Relaxed structures from a DFT study of N on O's site in BaTiO3 (R3m)

They can include metastable forms and reference structures, such as a clean host or a free molecule. Learned potentials proposed many of the starting structures, and made any amorphous part.

A periodic cell (Ba26NO77Ti26, charge +3), relaxed in r2SCAN with forces of up to 0.11 eV/Å left:
130
Lattice="-2.8399 11.4772 -4.6628 -8.5196 -1.6396 -9.3255 -5.6797 6.5584 9.3255" pbc="T T T"
Ba -11.336 9.813 -13.952
O -9.898 4.117 -11.525
O -9.945 9.05 -11.541
Ti -11.327 9.838 -10.553
Ba -8.477 8.203 -9.304
O -9.957 5.778 -9.213
O -11.351 8.197 -9.219
O -9.834 10.636 -9.176
O -7.058 10.642 -9.191
O -12.767 10.702 -9.196
O -8.544 3.222 -9.086
Ti -8.337 1.544 -8.244
Ti -11.267 6.629 -8.204
Ti -8.417 11.435 -8.198
O -11.381 4.964 -6.978
O -8.483 0.019 -6.86
Ba -8.474 4.93 -6.934
O -5.668 4.882 -6.87
O -12.806 7.412 -6.871
O -9.926 7.389 -6.901
O -7.114 7.367 -6.86
Ba -11.305 9.84 -6.94
O -8.474 9.786 -6.858
Ba -5.651 9.819 -6.942
O -12.725 12.323 -6.874
O -7.108 2.451 -6.848
O -9.916 12.304 -6.81
Ti -5.647 3.301 -5.882
Ti -8.47 8.202 -5.868
Ti -11.325 13.115 -5.862
N -10.401 2.302 -5.551
O -10.029 3.592 -4.912
O -11.333 1.705 -4.634
O -4.213 4.119 -4.552
O -8.568 6.429 -4.561
Ba -11.339 6.636 -4.611
Ba -5.62 6.572 -4.638
Ba -14.166 11.486 -4.623
Ba -8.493 11.475 -4.619
O -15.565 13.958 -4.56
Ba -8.243 1.532 -4.481
O -5.584 1.575 -4.511
O -7.087 4.089 -4.533
O -12.73 9.041 -4.54
O -9.942 9.028 -4.545
O -7.066 8.995 -4.546
O -4.26 9.037 -4.541
O -5.655 11.441 -4.531
O -11.345 11.46 -4.527
O -12.777 13.96 -4.544
O -9.915 13.958 -4.548
Ti -2.799 4.944 -3.569
Ti -5.653 9.833 -3.557
Ti -14.163 14.769 -3.577
Ti -11.327 9.85 -3.549
Ti -8.287 4.979 -3.377
Ba -11.335 3.268 -2.296
Ba -5.606 3.269 -2.29
O -9.948 5.677 -2.297
O -7.079 5.743 -2.265
Ba -14.18 8.231 -2.296
Ba -8.485 8.216 -2.308
Ba -2.789 8.221 -2.326
Ba -11.333 13.12 -2.304
Ba -5.675 13.092 -2.283
O -4.176 0.812 -2.188
O -2.801 3.237 -2.191
O -8.5 3.268 -2.24
O -12.729 5.761 -2.22
O -4.258 5.76 -2.206
O -11.317 8.152 -2.226
O -5.657 8.17 -2.218
O -12.79 10.66 -2.18
O -9.895 10.671 -2.213
O -7.1 10.675 -2.207
O -4.211 10.687 -2.21
O -14.172 13.084 -2.208
O -8.501 13.094 -2.211
O -12.738 15.595 -2.215
Ti -11.312 6.527 -1.274
Ti -2.852 1.667 -1.167
Ti -14.166 11.502 -1.222
Ti -8.498 11.487 -1.229
Ti -5.528 6.64 -1.144
Ba -8.496 4.923 0.039
Ba -2.803 4.925 -0.01
Ba -5.665 9.844 0.024
Ba -11.329 9.857 0.016
Ba -8.543 14.731 0.041
O -4.251 2.468 0.101
O -11.326 4.894 0.102
O -5.685 4.898 0.08
O -12.731 7.369 0.075
O -9.893 7.383 0.089
O -7.12 7.403 0.104
O -4.26 7.397 0.072
O -8.511 9.822 0.116
O -12.748 12.305 0.129
O -9.947 12.311 0.124
O -7.03 12.338 0.129
O -11.333 14.724 0.123
O -1.373 2.494 0.222
Ti -5.684 3.301 1.088
Ti -8.536 8.213 1.078
Ti -11.341 13.114 1.101
Ti -5.622 12.959 1.226
Ba -5.801 6.635 2.31
O -7.108 4.124 2.446
O -4.315 4.14 2.356
Ba -11.301 6.544 2.373
O -9.967 9.03 2.433
Ba -8.502 11.479 2.355
O -5.643 11.507 2.425
O -9.883 13.954 2.45
O -7.076 13.993 2.405
O -8.503 16.389 2.441
O -8.513 6.537 2.455
O -7.057 9.07 2.457
Ti -8.508 4.915 3.436
Ti -3.28 5.213 3.434
Ti -8.477 14.763 3.42
Ti -5.66 9.774 3.496
Ba -8.519 8.227 4.691
O -7.062 5.786 4.802
O -4.333 5.843 4.801
O -5.689 8.233 4.778
O -7.097 10.7 4.781
O -8.483 13.102 4.771
Ti -5.793 6.618 5.867
O -7.06 7.4 7.128

A periodic cell (Ba26NO77Ti26, atomic moments summing to 0.7 μB), relaxed in r2SCAN with forces of up to 0.13 eV/Å left:
130
Lattice="-2.8399 11.4772 -4.6628 -8.5196 -1.6396 -9.3255 -5.6797 6.5584 9.3255" pbc="T T T"
O -9.981 9.045 -11.55
O -9.927 4.114 -11.549
Ti -11.374 9.842 -10.561
Ba -8.527 8.201 -9.312
O -14.185 13.1 -9.26
O -8.551 3.248 -9.203
O -9.972 5.753 -9.219
O -11.367 8.174 -9.222
O -12.808 10.675 -9.22
O -9.928 10.678 -9.222
O -7.133 10.669 -9.218
Ti -8.544 1.618 -8.239
Ti -11.364 6.56 -8.239
Ti -8.523 11.477 -8.232
Ba -8.515 4.927 -6.966
Ba -11.364 9.838 -6.98
Ba -5.692 9.829 -6.983
O -8.544 -0.004 -6.894
N -9.947 2.453 -6.913
O -7.035 2.468 -6.898
O -11.345 4.849 -6.898
O -5.68 4.899 -6.89
O -12.803 7.38 -6.885
O -9.928 7.386 -6.888
O -7.132 7.39 -6.886
O -8.532 9.809 -6.889
O -12.763 12.316 -6.894
O -9.971 12.312 -6.886
Ti -11.422 3.275 -5.864
Ti -5.679 3.276 -5.905
Ti -8.53 8.191 -5.899
Ti -11.363 13.121 -5.896
Ba -14.205 11.48 -4.659
Ba -8.531 11.478 -4.652
Ba -2.846 11.468 -4.653
O -5.68 1.616 -4.554
Ba -8.505 1.653 -4.631
O -7.133 4.115 -4.558
O -4.235 4.119 -4.556
O -8.528 6.541 -4.556
Ba -11.369 6.558 -4.649
Ba -5.685 6.557 -4.65
O -12.765 9.034 -4.56
O -9.974 9.031 -4.559
O -7.087 9.03 -4.559
O -4.293 9.029 -4.558
O -5.693 11.446 -4.562
O -11.373 11.452 -4.554
O -15.604 13.949 -4.557
O -12.813 13.95 -4.555
O -9.93 13.948 -4.556
O -9.934 4.135 -4.522
Ti -8.536 4.924 -3.563
Ti -2.842 4.921 -3.575
Ti -11.368 9.831 -3.571
Ti -5.692 9.829 -3.575
Ti -14.206 14.759 -3.573
Ba -11.366 3.279 -2.314
Ba -5.686 3.282 -2.318
Ba -14.208 8.197 -2.325
Ba -8.529 8.196 -2.321
Ba -2.852 8.2 -2.326
Ba -11.369 13.117 -2.32
Ba -5.717 13.101 -2.332
O -4.249 0.827 -2.229
O -2.848 3.249 -2.235
O -8.524 3.256 -2.218
O -12.765 5.75 -2.234
O -9.964 5.758 -2.217
O -7.082 5.759 -2.224
O -4.291 5.755 -2.228
O -11.368 8.176 -2.237
O -5.687 8.177 -2.225
O -12.821 10.669 -2.217
O -9.93 10.667 -2.226
O -7.135 10.668 -2.226
O -4.248 10.68 -2.224
O -14.214 13.094 -2.223
O -8.538 13.085 -2.226
O -12.775 15.588 -2.226
Ti -2.844 1.636 -1.244
Ti -11.381 6.566 -1.236
Ti -5.689 6.559 -1.241
Ti -14.216 11.483 -1.237
Ti -8.538 11.469 -1.242
Ba -8.527 4.92 0.011
Ba -2.871 4.913 -0.001
Ba -11.373 9.834 0.011
Ba -5.688 9.835 0.012
Ba -8.54 14.748 0.016
O -1.397 2.438 0.057
O -4.294 2.476 0.105
O -11.362 4.887 0.101
O -5.695 4.897 0.102
O -12.774 7.369 0.082
O -9.915 7.401 0.107
O -7.127 7.396 0.105
O -4.241 7.393 0.11
O -8.526 9.82 0.103
O -12.767 12.307 0.109
O -9.972 12.309 0.105
O -7.076 12.318 0.104
O -11.37 14.727 0.105
Ti -5.691 3.285 1.098
Ti -8.528 8.204 1.094
Ti -11.37 13.108 1.093
Ti -5.681 13.11 1.09
Ba -11.366 6.558 2.34
Ba -5.699 6.563 2.34
Ba -8.521 11.483 2.339
O -7.148 4.111 2.435
O -4.303 4.113 2.445
O -8.529 6.533 2.435
O -9.947 9.038 2.437
O -7.076 9.039 2.438
O -5.678 11.453 2.429
O -9.92 13.951 2.437
O -7.123 13.959 2.423
O -8.531 16.372 2.438
Ti -8.537 4.915 3.42
Ti -5.682 9.834 3.425
Ti -8.523 14.755 3.419
Ba -8.528 8.199 4.67
O -7.09 5.748 4.764
O -4.301 5.75 4.778
O -5.692 8.171 4.766
O -7.125 10.676 4.763
O -8.52 13.095 4.762
Ti -5.705 6.559 5.76
O -7.136 7.378 7.083

A periodic cell (Ba26NO77Ti26, charge +2, atomic moments summing to 0.7 μB), relaxed in r2SCAN:
130
Lattice="-2.8399 11.4772 -4.6628 -8.5196 -1.6396 -9.3255 -5.6797 6.5584 9.3255" pbc="T T T"
O -9.934 4.135 -11.571
O -10.025 9.167 -11.538
Ti -11.384 9.617 -10.305
O -8.504 3.344 -9.334
Ba -8.509 8.188 -9.298
O -9.984 10.718 -9.265
O -9.991 5.762 -9.207
O -11.372 8.174 -9.225
O -12.781 10.683 -9.218
O -7.149 10.67 -9.214
O -14.197 13.115 -9.231
Ti -8.49 1.738 -8.434
Ti -8.512 11.486 -8.222
Ti -11.368 6.399 -8.13
Ba -8.503 4.928 -6.976
Ba -5.704 9.824 -6.976
N -9.842 2.334 -6.923
O -7.054 2.492 -6.94
O -11.329 4.86 -6.911
O -5.687 4.907 -6.893
O -12.809 7.378 -6.88
O -9.936 7.384 -6.883
O -7.143 7.388 -6.89
Ba -11.366 9.839 -6.926
O -8.551 9.805 -6.902
O -12.761 12.322 -6.869
O -9.965 12.318 -6.856
O -9.287 1.093 -6.752
Ti -5.696 3.282 -5.926
Ti -8.544 8.19 -5.903
Ti -11.371 13.12 -5.85
Ti -11.511 3.274 -5.708
Ba -5.689 6.558 -4.656
Ba -14.215 11.487 -4.661
Ba -8.539 11.469 -4.655
O -5.688 1.611 -4.554
O -9.929 4.108 -4.563
O -7.137 4.125 -4.554
O -4.243 4.125 -4.559
O -8.536 6.535 -4.56
Ba -11.377 6.568 -4.625
O -12.765 9.039 -4.569
O -9.977 9.032 -4.553
O -7.085 9.031 -4.559
O -5.692 11.45 -4.567
Ba -2.862 11.442 -4.641
O -11.364 11.46 -4.554
O -4.294 9.036 -4.542
O -15.611 13.964 -4.54
O -12.818 13.954 -4.537
O -9.932 13.956 -4.542
Ba -8.463 1.693 -4.431
Ti -8.533 4.936 -3.566
Ti -2.854 4.929 -3.591
Ti -11.376 9.839 -3.566
Ti -5.707 9.823 -3.58
Ti -14.21 14.761 -3.561
Ba -14.212 8.211 -2.389
Ba -11.373 3.283 -2.273
Ba -5.688 3.294 -2.319
Ba -8.538 8.194 -2.319
Ba -2.858 8.18 -2.324
O -12.816 10.71 -2.265
Ba -5.857 13.016 -2.326
Ba -11.377 13.125 -2.31
O -4.253 0.823 -2.241
O -2.856 3.236 -2.238
O -8.528 3.266 -2.188
O -12.772 5.747 -2.227
O -9.974 5.754 -2.232
O -7.086 5.766 -2.227
O -4.295 5.757 -2.219
O -11.39 8.175 -2.218
O -5.676 8.189 -2.215
O -9.944 10.665 -2.226
O -7.16 10.65 -2.221
O -4.224 10.783 -2.199
O -14.241 13.145 -2.219
O -8.559 13.082 -2.216
O -12.77 15.597 -2.215
Ti -14.21 11.492 -1.278
Ti -2.866 1.648 -1.242
Ti -11.374 6.547 -1.243
Ti -5.701 6.563 -1.243
Ti -8.573 11.452 -1.234
O -1.374 2.487 0.011
Ba -8.537 4.93 0.016
Ba -2.881 4.909 -0.014
Ba -5.728 9.811 0.025
Ba -11.344 9.853 -0.002
Ba -8.57 14.734 0.033
O -4.296 2.471 0.094
O -11.365 4.896 0.11
O -5.69 4.891 0.114
O -12.781 7.337 0.123
O -9.921 7.399 0.105
O -7.133 7.393 0.108
O -4.242 7.384 0.131
O -8.535 9.82 0.104
O -12.762 12.329 0.098
O -9.974 12.304 0.106
O -7.064 12.324 0.113
O -11.372 14.738 0.106
Ti -5.712 3.279 1.087
Ti -8.542 8.195 1.094
Ti -11.38 13.11 1.093
Ti -5.684 13.104 1.101
Ba -8.533 11.48 2.34
O -7.126 4.118 2.441
O -8.541 6.535 2.446
Ba -11.333 6.563 2.358
Ba -5.73 6.558 2.354
O -9.963 9.041 2.434
O -7.079 9.038 2.433
O -5.678 11.458 2.418
O -9.922 13.961 2.437
O -7.125 13.959 2.428
O -8.529 16.378 2.446
O -4.21 4.111 2.452
Ti -8.534 4.905 3.424
Ti -5.691 9.846 3.408
Ti -8.53 14.749 3.422
Ba -8.544 8.213 4.659
O -4.268 5.723 4.754
O -7.08 5.751 4.778
O -5.687 8.148 4.771
O -7.131 10.675 4.756
O -8.531 13.101 4.757
Ti -5.773 6.591 5.817
O -7.124 7.372 7.07

A periodic cell (Ba26NO77Ti26, charge +5), relaxed in r2SCAN with forces of up to 0.12 eV/Å left:
130
Lattice="-2.8399 11.4772 -4.6628 -8.5196 -1.6396 -9.3255 -5.6797 6.5584 9.3255" pbc="T T T"
O -9.906 4.124 -11.473
O -9.986 9.073 -11.521
Ti -11.367 9.762 -10.499
Ba -8.468 8.258 -9.275
O -9.898 5.787 -9.238
O -11.348 8.216 -9.24
O -12.809 10.669 -9.189
O -9.936 10.685 -9.2
O -7.138 10.695 -9.193
O -14.203 13.059 -9.145
Ti -11.299 6.66 -8.288
Ti -8.555 11.482 -8.225
Ti -8.375 1.365 -8.064
O -9.599 3.127 -7.775
O -11.02 4.626 -7.07
O -7.194 2.52 -6.952
Ba -5.707 9.839 -6.956
N -10.466 3.471 -6.939
O -5.664 4.892 -6.864
O -12.762 7.317 -6.852
O -9.943 7.371 -6.877
Ba -11.366 9.841 -6.914
O -8.558 9.837 -6.868
O -9.99 12.32 -6.868
O -8.562 0.04 -6.845
Ba -8.282 5.185 -6.838
O -7.125 7.483 -6.848
O -12.771 12.301 -6.845
Ti -5.657 3.285 -5.868
Ti -8.538 8.281 -5.856
Ti -11.397 13.107 -5.87
Ti -11.625 3.127 -5.333
O -5.728 1.625 -4.564
O -10.004 4.055 -4.555
O -4.275 4.096 -4.576
Ba -11.367 6.591 -4.586
Ba -5.679 6.586 -4.624
Ba -2.871 11.423 -4.639
Ba -14.217 11.459 -4.628
Ba -8.558 11.493 -4.62
Ba -8.509 1.632 -4.526
O -7.176 4.113 -4.536
O -8.561 6.52 -4.515
O -12.773 9.033 -4.527
O -9.984 9.041 -4.541
O -4.323 9.04 -4.536
O -7.117 9.062 -4.541
O -11.393 11.458 -4.504
O -5.675 11.488 -4.535
O -15.612 13.967 -4.534
O -12.818 13.977 -4.535
O -9.912 13.956 -4.524
Ti -2.86 4.904 -3.603
Ti -5.715 9.854 -3.56
Ti -14.204 14.792 -3.571
Ti -8.527 4.93 -3.517
Ti -11.386 9.837 -3.534
Ba -2.892 8.186 -2.357
Ba -5.733 3.28 -2.319
O -4.362 5.768 -2.266
Ba -14.233 8.214 -2.31
Ba -8.548 8.214 -2.306
Ba -11.35 13.125 -2.305
Ba -5.743 13.071 -2.277
O -14.201 13.173 -2.259
O -4.249 0.848 -2.201
O -8.551 3.249 -2.202
O -2.868 3.233 -2.241
Ba -11.378 3.272 -2.163
O -9.991 5.732 -2.222
O -12.778 5.763 -2.189
O -7.135 5.75 -2.223
O -11.369 8.173 -2.212
O -5.712 8.181 -2.205
O -9.921 10.679 -2.2
O -7.121 10.687 -2.208
O -4.229 10.694 -2.192
O -8.514 13.1 -2.199
O -12.746 15.614 -2.202
O -12.854 10.656 -2.106
Ti -5.76 6.572 -1.251
Ti -14.22 11.684 -1.278
Ti -2.944 1.654 -1.199
Ti -11.363 6.551 -1.243
Ti -8.526 11.465 -1.225
Ba -3.049 4.909 -0.209
Ba -8.529 4.916 0.034
Ba -5.712 9.797 0.03
Ba -11.302 9.855 0.033
O -4.265 2.472 0.116
O -11.381 4.925 0.132
O -5.702 4.887 0.135
O -12.773 7.432 0.106
O -9.906 7.388 0.124
O -7.111 7.381 0.118
O -8.527 9.805 0.128
O -12.792 12.278 0.135
O -9.975 12.315 0.122
O -7.075 12.299 0.145
O -11.364 14.725 0.115
Ba -8.61 14.698 0.076
O -1.329 2.634 0.177
O -4.169 7.399 0.166
Ti -5.731 3.268 1.122
Ti -8.525 8.175 1.091
Ti -11.324 13.138 1.106
Ti -5.691 12.937 1.219
Ba -11.29 6.537 2.393
Ba -5.703 6.546 2.367
O -5.667 11.441 2.437
Ba -8.529 11.451 2.36
O -9.936 13.938 2.438
O -7.095 4.114 2.469
O -8.497 6.54 2.456
O -10.008 9.02 2.455
O -7.055 9.026 2.463
O -7.141 13.937 2.463
O -8.543 16.367 2.458
O -4.163 4.126 2.552
Ti -8.508 4.931 3.438
Ti -8.528 14.745 3.434
Ti -5.672 9.746 3.475
Ba -8.55 8.204 4.691
O -7.083 5.771 4.812
O -4.326 5.781 4.845
O -5.697 8.195 4.794
O -7.144 10.671 4.77
O -8.535 13.08 4.781
Ti -5.827 6.622 5.899
O -7.112 7.393 7.12

A periodic cell (Ba26NO77Ti26, charge +4, atomic moments summing to 0.8 μB), relaxed in r2SCAN:
130
Lattice="-2.8399 11.4772 -4.6628 -8.5196 -1.6396 -9.3255 -5.6797 6.5584 9.3255" pbc="T T T"
Ba -11.341 9.808 -13.945
O -9.903 4.115 -11.531
O -9.951 9.054 -11.542
Ti -11.333 9.835 -10.55
Ba -8.476 8.201 -9.306
O -9.964 5.782 -9.217
O -11.358 8.207 -9.227
O -9.827 10.629 -9.174
O -7.048 10.634 -9.19
O -12.774 10.703 -9.184
O -8.556 3.218 -9.083
Ti -8.342 1.539 -8.249
Ti -11.266 6.653 -8.215
Ti -8.4 11.419 -8.19
O -11.378 4.986 -6.982
Ba -8.458 4.943 -6.944
O -5.673 4.882 -6.87
O -12.809 7.408 -6.874
O -9.933 7.392 -6.907
O -7.118 7.368 -6.86
Ba -11.303 9.835 -6.935
O -8.474 9.786 -6.857
Ba -5.653 9.81 -6.935
O -12.74 12.325 -6.885
O -8.503 0.03 -6.85
O -7.118 2.447 -6.846
O -9.929 12.307 -6.812
Ti -5.648 3.3 -5.883
Ti -8.466 8.202 -5.862
Ti -11.342 13.109 -5.865
N -10.447 2.229 -5.443
O -10.053 3.506 -4.964
O -11.302 1.694 -4.581
O -4.224 4.118 -4.552
O -8.578 6.424 -4.56
Ba -5.623 6.569 -4.639
Ba -11.34 6.657 -4.603
Ba -14.174 11.48 -4.609
Ba -8.503 11.468 -4.619
O -15.567 13.957 -4.56
O -9.916 13.962 -4.552
Ba -8.191 1.503 -4.482
O -5.581 1.569 -4.506
O -7.114 4.081 -4.531
O -12.736 9.04 -4.538
O -9.95 9.032 -4.545
O -7.074 8.988 -4.546
O -4.263 9.034 -4.548
O -5.659 11.434 -4.53
O -11.356 11.464 -4.537
O -12.78 13.959 -4.546
Ti -2.804 4.941 -3.572
Ti -5.654 9.825 -3.558
Ti -11.337 9.855 -3.551
Ti -14.167 14.766 -3.569
Ti -8.283 4.99 -3.354
O -8.52 3.267 -2.251
Ba -5.613 3.268 -2.29
O -9.95 5.678 -2.295
O -7.072 5.745 -2.253
Ba -14.187 8.231 -2.293
Ba -8.492 8.222 -2.306
Ba -2.793 8.219 -2.33
Ba -11.343 13.115 -2.301
Ba -5.686 13.052 -2.294
O -4.181 0.805 -2.185
O -2.807 3.228 -2.191
Ba -11.343 3.281 -2.247
O -12.73 5.751 -2.232
O -4.262 5.758 -2.208
O -11.325 8.151 -2.227
O -5.658 8.169 -2.221
O -12.797 10.661 -2.183
O -9.905 10.675 -2.216
O -7.109 10.671 -2.207
O -4.215 10.684 -2.21
O -14.178 13.086 -2.21
O -8.502 13.097 -2.211
O -12.733 15.589 -2.213
Ti -11.317 6.533 -1.273
Ti -14.175 11.502 -1.225
Ti -8.51 11.482 -1.231
Ti -2.88 1.678 -1.143
Ti -5.528 6.643 -1.147
Ba -8.507 4.928 0.043
Ba -2.809 4.928 -0.031
Ba -5.675 9.834 0.023
Ba -11.338 9.854 0.014
Ba -8.564 14.718 0.048
O -4.25 2.46 0.101
O -11.33 4.889 0.105
O -5.68 4.892 0.096
O -12.739 7.36 0.07
O -9.902 7.382 0.086
O -7.13 7.405 0.1
O -4.263 7.397 0.073
O -8.52 9.822 0.114
O -12.752 12.304 0.129
O -9.951 12.308 0.125
O -7.032 12.339 0.137
O -11.328 14.721 0.123
O -1.384 2.487 0.219
Ti -5.715 3.296 1.091
Ti -8.545 8.215 1.075
Ti -11.345 13.108 1.099
Ti -5.635 12.905 1.27
Ba -5.833 6.645 2.297
O -7.091 4.119 2.442
O -4.274 4.128 2.372
Ba -11.302 6.538 2.371
O -9.976 9.028 2.434
Ba -8.513 11.465 2.359
O -5.652 11.488 2.438
O -9.88 13.954 2.449
O -7.075 13.985 2.41
O -8.493 16.393 2.425
O -8.517 6.529 2.456
O -7.065 9.062 2.459
Ti -8.51 4.91 3.438
Ti -3.316 5.267 3.39
Ti -8.478 14.749 3.424
Ti -5.663 9.738 3.513
Ba -8.524 8.223 4.696
O -7.049 5.781 4.799
O -4.312 5.829 4.759
O -5.681 8.22 4.773
O -7.104 10.69 4.784
O -8.487 13.1 4.764
Ti -5.82 6.613 5.911
O -7.057 7.389 7.117

A periodic cell (Ba12NO35Ti12, charge +2, atomic moments summing to 0.7 μB), relaxed in r2SCAN with forces of up to 0.40 eV/Å left:
60
Lattice="-5.6797 6.5584 -4.6628 2.8399 8.198 4.6628 5.6797 6.5584 -4.6628" pbc="T T T"
Ba -0.019 9.808 -6.961
O -2.813 9.807 -6.886
O 2.811 9.816 -6.899
O -1.382 12.339 -6.889
O 1.388 12.365 -6.916
Ti -0.099 12.992 -5.674
Ba -0.011 6.545 -4.652
O 4.307 9.051 -4.67
O 2.82 6.505 -4.557
Ba 5.63 6.547 -4.639
O -4.183 8.964 -4.627
O 1.379 9.037 -4.558
O -0.017 11.511 -4.589
Ba 2.784 11.467 -4.606
O -1.42 13.945 -4.585
O 1.421 13.933 -4.574
O 4.234 13.94 -4.585
O 2.833 16.346 -4.558
O 1.395 18.867 -4.567
O -2.832 6.516 -4.544
O -1.384 9.04 -4.547
Ba 0.061 16.396 -4.443
Ti 5.757 9.854 -3.8
Ti 2.836 14.75 -3.557
Ti -3.015 4.999 -3.457
Ti -0.032 9.715 -3.476
Ba 2.692 8.07 -2.306
Ba -2.879 8.212 -2.285
O -0.05 8.203 -2.26
O -4.202 10.715 -2.301
Ba -0.031 13.123 -2.261
Ba 5.665 13.132 -2.296
O -1.431 5.74 -2.227
O 1.334 5.717 -2.232
O 5.548 8.469 -2.246
O 1.513 10.618 -2.222
O -1.421 10.693 -2.232
O 2.918 12.959 -2.237
O -2.832 13.116 -2.227
O 1.436 15.532 -2.213
O -1.383 15.576 -2.221
O 4.271 15.567 -2.237
N 4.78 9.606 -2.131
Ti -2.871 11.484 -1.264
Ti -0.079 6.506 -1.222
Ti -0.016 16.37 -1.199
Ti 5.653 16.409 -1.246
Ti 2.637 11.536 -1.021
Ba 2.838 4.922 0.007
Ba -0.065 9.829 0.041
O -0.047 4.964 0.083
O 1.441 7.396 0.098
O 2.828 9.821 0.123
O 4.293 12.231 0.059
O -1.413 12.329 0.124
O 1.407 12.286 0.068
Ti 2.783 8.207 1.109
Ti 5.67 13.085 1.086
Ba 2.826 11.464 2.31
O 1.379 9.011 2.415

A periodic cell (Ba12NO35Ti12, charge +2, atomic moments summing to 0.7 μB), relaxed in r2SCAN with forces of up to 0.27 eV/Å left:
60
Lattice="-5.6797 6.5584 -4.6628 2.8399 8.198 4.6628 5.6797 6.5584 -4.6628" pbc="T T T"
O 2.793 9.803 -6.954
O 1.384 12.347 -6.98
O -2.809 9.773 -6.934
O -1.383 12.346 -6.928
Ti -0.046 13.161 -5.937
Ba 2.788 11.47 -4.811
O -2.868 6.539 -4.618
O 2.817 6.542 -4.619
O -1.405 9.006 -4.614
O 1.386 9.032 -4.609
O -0.005 11.447 -4.602
O 1.462 13.936 -4.574
O -1.424 13.955 -4.611
O 4.228 13.969 -4.622
O 2.802 16.402 -4.642
O 4.272 9.098 -4.544
Ti 5.776 9.845 -3.685
Ti 2.836 14.847 -3.692
Ti -0.016 9.807 -3.623
Ba -2.84 8.203 -2.386
Ba 2.801 8.17 -2.378
Ba -0.026 13.087 -2.374
Ba 5.803 13.217 -2.383
Ba 2.805 18.059 -2.353
Ba -0.024 3.279 -2.309
O -1.411 5.748 -2.288
O 1.407 5.766 -2.283
O -0.022 8.161 -2.288
O -1.514 10.683 -2.271
O 7.049 10.706 -2.288
N 3.913 11.374 -2.342
O 3.206 12.577 -2.335
O -2.819 13.131 -2.302
O 1.438 15.491 -2.286
O -1.382 15.577 -2.287
O 4.243 15.555 -2.282
O 5.639 8.26 -2.247
O 1.341 10.607 -2.192
Ti -0.026 6.538 -1.296
Ti -2.875 11.484 -1.285
Ti 0.025 16.356 -1.308
Ti 5.64 16.402 -1.279
Ti 2.53 11.302 -0.949
Ba 2.862 4.91 -0.066
O 1.403 2.468 0.028
O 0.039 4.909 0.015
Ba -0.089 9.792 0.005
Ba 5.656 9.868 -0.019
O -1.434 12.322 0.046
O 7.06 12.323 0.035
Ba 2.834 14.745 -0.01
Ba 8.474 14.777 -0.024
O 1.477 7.419 0.062
O 2.852 9.797 0.065
O 4.244 12.288 0.142
O 1.348 12.36 0.062
Ti 5.628 13.113 1.034
Ti 2.861 8.104 1.105
Ti -0.12 13.173 1.076
O 1.393 9.075 2.404

A periodic cell (Ba12NO35Ti12, charge +5), relaxed in r2SCAN with forces of up to 0.25 eV/Å left:
60
Lattice="-5.6797 6.5584 -4.6628 2.8399 8.198 4.6628 5.6797 6.5584 -4.6628" pbc="T T T"
Ba -0.011 9.873 -6.997
O -2.792 9.863 -6.933
O -1.351 12.412 -6.9
O 1.424 12.351 -6.923
O 2.869 9.815 -6.793
Ti -0.024 12.999 -5.636
O -4.158 9.091 -4.663
Ba -2.702 11.612 -4.702
O 2.841 6.605 -4.566
O 1.419 9.039 -4.554
O -1.362 9.08 -4.578
O 0.018 11.51 -4.58
Ba 2.789 11.504 -4.598
O -1.376 13.987 -4.614
O 1.42 13.97 -4.638
O 4.226 13.972 -4.606
Ba 0.022 16.44 -4.579
O 2.829 16.38 -4.591
O -2.847 6.554 -4.541
O 4.42 9.217 -3.879
Ti 2.821 14.794 -3.619
Ti -0.017 9.765 -3.517
Ti -2.95 5.08 -3.434
N 4.774 9.111 -2.577
O 5.598 8.159 -2.405
Ba -2.799 8.24 -2.294
O -0.078 8.231 -2.266
O 7.076 10.738 -2.252
Ba 0.009 13.177 -2.281
Ba 5.696 13.235 -2.295
O 1.431 15.586 -2.272
O 4.243 15.597 -2.284
O -1.449 5.771 -2.247
O 1.305 5.755 -2.224
Ba 2.516 8.048 -2.187
O -1.439 10.723 -2.25
O 1.511 10.65 -2.234
O 2.91 13.005 -2.246
O -2.799 13.125 -2.243
O -1.362 15.643 -2.239
Ti -0.11 6.57 -1.25
Ti 0.059 16.426 -1.311
Ti 5.517 16.362 -1.276
Ti -2.693 11.6 -1.166
Ti 2.606 11.6 -1.033
Ba -0.027 9.872 0.036
O 4.303 12.292 0.037
Ba 2.81 14.759 -0.003
O -0.031 5.044 0.054
O 2.897 9.848 0.052
O -1.425 12.329 0.091
O 1.386 12.32 0.086
O 7.076 12.362 0.067
O 1.453 7.449 0.155
Ti 0.53 3.63 0.941
Ti 5.682 13.116 1.045
Ti 2.798 8.278 1.136
Ba 2.826 11.499 2.287
O 1.425 9.092 2.464
Ba 2.822 8.198 4.635
